Computed values

Q: What does LDA give for titanium(IV) oxide-II [Pbcn] (remark: without LO-TO splitting)?
A: The top zone-centre optical mode is 834 1/cm.
Experiment gives TiO2 (rutile, P42/mnm) a highest zone-centre phonon of 826 cm⁻¹ (B2g, highest Raman-active mode).

Q: What does PBE give for rock-salt ScS [Fm-3m] (+4.5% biaxial strain in the (111) plane) (remark: without LO-TO splitting)?
A: The top zone-centre optical mode is 278 1/cm.

Q: What does LDA give for KTi2CP [P4mm] (remark: without LO-TO splitting)?
A: The top zone-centre optical mode is 612 1/cm.

Task: estimate the PET-OMat-S (machine-learned potential) result for HfSi4VW2 [Pmm2] (remark: without LO-TO splitting).
Answer: top zone-centre optical mode 416 1/cm

Task: estimate the PBE result for Ba2O6SnZr [Fm-3m] (remark: without LO-TO splitting).
Answer: top zone-centre optical mode 739 1/cm

Q: What does PBE give for B1 lithium bromide (strained +3.6% in shear between [001] and [110]) (remark: without LO-TO splitting)?
A: The top zone-centre optical mode is 143 1/cm.
Measurements on LiBr (Fm-3m) find a highest zone-centre phonon of 170 cm⁻¹ (film, far-infrared transmission).

Task: estimate the LDA result for zinc-blende InSb [F-43m] (-1.5% biaxial strain in the (001) plane) (remark: without LO-TO splitting).
Answer: top zone-centre optical mode 183 1/cm
Experimentally, unstrained InSb (F-43m) has a highest zone-centre phonon of 184.8 cm⁻¹.

Task: estimate the PBEsol result for rhombohedral barium metatitanate ((0001) biaxial strain, ε = +4.5%) (remark: without LO-TO splitting).
Answer: top zone-centre optical mode 522 1/cm
When unstrained BaTiO3 (R3m) is measured, the highest zone-centre phonon is 522 cm⁻¹ (single crystal, Raman scattering).

Task: estimate the CHGNet 0.3.0 (machine-learned potential) result for GeO4Sn [Cmmm] (remark: without LO-TO splitting).
Answer: top zone-centre optical mode 734 1/cm

Q: What does PBE give for sulvanite Cu3VS4 [P-43m] (remark: without LO-TO splitting)?
A: The top zone-centre optical mode is 436 1/cm.

Q: What does optB88-vdW give for AsLi2NPb [P4/mmm] ((001) biaxial strain, ε = -0.5%) (remark: without LO-TO splitting)?
A: The top zone-centre optical mode is 524 1/cm.

Task: estimate the LDA result for PdP2 (palladium diphosphide) [C2/c] (+1.5% (001) biaxial strain, out-of-plane dimension fixed) (remark: without LO-TO splitting).
Answer: top zone-centre optical mode 452 1/cm

Task: estimate the SevenNet-l3i5 (machine-learned potential) result for CN2Nb2V [I4mm] (remark: without LO-TO splitting).
Answer: top zone-centre optical mode 664 1/cm

Task: estimate the optB88-vdW result for TiS2 (titanium disulphide) [P-3m1] ([1-100] axis strained uniaxially by +2.4%) (remark: without LO-TO splitting).
Answer: top zone-centre optical mode 350 1/cm

Q: What does PBEsol give for AlAs4Ga3 [P3m1] ([0001] axis strained uniaxially by +3.6%) (remark: without LO-TO splitting)?
A: The top zone-centre optical mode is 346 1/cm.

Q: What does Stillinger-Weber (force field) give for CdSSeZn [P3m1] (remark: without LO-TO splitting)?
A: The top zone-centre optical mode is 425 1/cm.

Task: estimate the PET-OMAD-S (machine-learned potential) result for CMoSnTa [Pmm2] (remark: without LO-TO splitting).
Answer: top zone-centre optical mode 651 1/cm

Task: estimate the MACE-MPA-0 (machine-learned potential) result for O4SiSn [P2] (remark: without LO-TO splitting).
Answer: top zone-centre optical mode 1002 1/cm

Task: estimate the GFN1-xTB (tight binding) result for C2Ge2Si3Sn [Pmm2] (remark: without LO-TO splitting).
Answer: top zone-centre optical mode 749 1/cm

Q: What does PET-OMat-S (machine-learned potential) give for Pd2PtRuSi4 [Pm] (remark: without LO-TO splitting)?
A: The top zone-centre optical mode is 399 1/cm.

Q: What does MACE-MPA-0 (machine-learned potential) give for CaO6SrTa2 [P4/mmm] (remark: without LO-TO splitting)?
A: The top zone-centre optical mode is 630 1/cm.

Q: What does vdW-DF2 give for AlAsGaP [Pmm2] (remark: without LO-TO splitting)?
A: The top zone-centre optical mode is 385 1/cm.

Task: estimate the PBE result for cubic rubidium hexabromostannate(IV) (in the unit cell of Rb2SnCl6) (remark: without LO-TO splitting).
Answer: top zone-centre optical mode 215 1/cm

Task: estimate the MACE-MPA-0 (machine-learned potential) result for GeHfO8Sn2 [Cmm2] (remark: without LO-TO splitting).
Answer: top zone-centre optical mode 750 1/cm